SnZn2SiAs4 in I-42m, external pressure of 1 GPa by GGA-PBEsol (remark: without LO-TO splitting) → highest phonon wavenumber at q = 0 (without LO–TO splitting) 409 cm⁻¹
HgLi2GeS2Te2 in C2 by HSE06 → calculated minimum direct band gap 1.830 eV
stannic selenide in Fdd2 by WC → cell volume per atom 31 Å³ per atom [experiment: SnSe2 (P-3m1): volume = 25.64 Å³/atom (diffraction)]
Nb2TaC3 in P-62c by HSE12 → density of states within about 0.4 eV of the Fermi energy 0.300 states/eV per atom, maximum phonon frequency at Γ (simulation cell) 841.4 cm⁻¹